DFT results

With r2SCAN, we obtain for Br3 Pb1 Rb1 (Pm-3m) (on the lattice of RbCdBr3) a calculated smallest direct gap of 0.873 eV.
Calculations on Fe3CoMn3 (Cm) (+0.5% biaxial strain in the (100) plane) with LDA (remark: doubtful) yield a near-Fermi-level density of states (DOS, window half-width ≈ 0.2 eV) of 1.525 states/eV per atom.
Calculations on In1 Ni1 O3 (P6$_3$/mmc) with PBE (remark: doubtful) yield a near-Fermi-level density of states (DOS, window half-width ≈ 0.2 eV) of 0.439 states/eV per atom.
Calculations on cubic ReO3 (Pm-3m) with SCAN (remark: doubtful) yield a near-Fermi-level density of states (DOS, window half-width ≈ 0.2 eV) of 0.212 states/eV per atom.
Calculations on ZnTe (P63mc) with PBEsol (remark: doubtful) yield a static relative permittivity of 11.3. Experimentally, ZnTe (F-43m) has a static permittivity of 10.1.
Calculations on C1 N2 V2 W1 (Amm2) (+4.5% biaxial strain in the (001) plane, other dimensions held) with PBEsol yield a mean nearest-neighbour (NN) spacing of 2.131 Å, a min. V–1NN distance of 2.107 Å and a maximum distance from V to its first-shell neighbors of 2.193 Å.
With PBEsol, we obtain for rhombohedral NdOF (-4.5% biaxial strain in the (0001) plane, other dimensions held) a largest local magnetic moment (spin contribution) of 2.822 μB, an E$_{strain}$ of 64.66 meV per atom and a mean in-plane stress (negative in compression) of -17.16 GPa.
With PBEsol+D3(BJ), we obtain for kyawthuite (BiSbO$_4$) (C2/c) (+2.4% shear strain between [010] and [001]) an E$_{strain}$ of 2.214 meV per atom and a shearing stress (τ) of 2.312 GPa.
Calculations on TiSiO4 (I41md) (at 4.5 GPa) with PBE yield a lattice parameter along the a axis of 6.196 Å, a cell length c of 5.735 Å, a density of 4.223 g cm⁻³, a mean nearest-neighbour (NN) spacing of 1.795 Å, a min. O–1NN distance of 1.747 Å and a maximum distance from O to its first-shell neighbors of 1.976 Å.
With GFN1-xTB (tight binding), we obtain for ordered Ga$_{0.5}$Al$_{0.5}$As (P3m1) a B$_0$ of 61 GPa.
Calculations on rock-salt CrN (Fm-3m) with PBEsol (remark: not the ground state) yield a magnetic moment per atom of 0.94 Bohr magnetons per atom.
Calculations on cubic perovskite SrHfO$_3$ with WC (remark: doubtful: it includes the strain energy of another functional's geometry) yield a formation enthalpy of -3.40 eV atom⁻¹. In experiments on SrHfO3 (Pnma), the formation enthalpy is -3.6969 eV/atom (298 K).
Calculations on GeSiO4 (P63) (at 6 GPa) with rigid-ion Morse (force field) yield a cell volume per atom of 15.9 A^3/atom.
Calculations on Co2 Ir1 Ni1 (P4/mmm) with r2SCAN (remark: not the ground state) yield a near-Fermi-level density of states (DOS, window half-width ≈ 0.2 eV) of 0.984 states/eV per atom, an average Fermi velocity of 3.283 10⁵ m/s, a spin polarisation in the vicinity of the Fermi level of -48.39 % and a largest local magnetic moment (spin contribution) of 2.006 μB.
Calculations on Ba1 Cd1 F1 P1 (P4/nmm) with revPBE+SOC yield a calculated smallest direct gap of 1.196 eV.
With PBEsol, we obtain for MoNi2Sn (Fm-3m) (+1% biaxial strain in the (001) plane) a near-Fermi-level density of states (DOS, window half-width ≈ 0.2 eV) of 1.098 states/eV per atom, an average Fermi velocity of 2.301 10⁵ m/s, a spin polarisation in the vicinity of the Fermi level of 33.02 %, a largest local magnetic moment (spin contribution) of 0.737 μB, an E$_{strain}$ of -0.514 meV per atom and a mean in-plane stress (negative in compression) of -0.464 GPa.
With PBE, we obtain for Fe1 Mn1 Ni1 Pt1 (Pmmm) a near-Fermi-level density of states (DOS, window half-width ≈ 0.2 eV) of 1.088 states/eV per atom, a spin polarisation in the vicinity of the Fermi level of -42.23 % and a largest local magnetic moment (spin contribution) of 3.339 μB.
With PBEsol, we obtain for a sheet of CaCl2 (+3% uniaxial strain in its plane, at right angles to a shortest lattice vector, other dimensions held) an E$_{strain}$ of 3.284 meV per atom and a uniaxial stress (tension positive) of 0.735 N/m.
Calculations on Br4 C1 Mg4 (I4/mmm) (at 6 GPa) with PBE+D3 (remark: doubtful) yield a directionally averaged hole effective mass (harmonic mean) of 0.473 m0.
Calculations on B2 YRh (at 4 GPa) with PBE yield a cell volume per atom of 19.5 A^3/atom. When YRh (Pm-3m) at ambient pressure is measured, the volume is 19.77 Å³/atom (diffraction).
Calculations on ZnGeN2 (R3m) (-0.8% biaxial strain in the (0001) plane) with PBEsol yield an E$_{strain}$ of 1.760 meV per atom and a mean in-plane stress (negative in compression) of -2.962 GPa.
Calculations on N3 Ti2 Zr1 (C2/m) with r2SCAN yield a cell volume per atom of 10.5 A^3/atom.
Calculations on MoSi2-type OsAl$_2$ (+1.6% biaxial strain in the (001) plane, other dimensions held) with GW (G0W0@PBE) yield a calculated energy gap of 0.71 eV.
Calculations on Re1 S1 Se1 (P6$_3$mc) (at 1 GPa) with PBE+D3(BJ) yield a ΔV/V$_0$ of -1.780 %.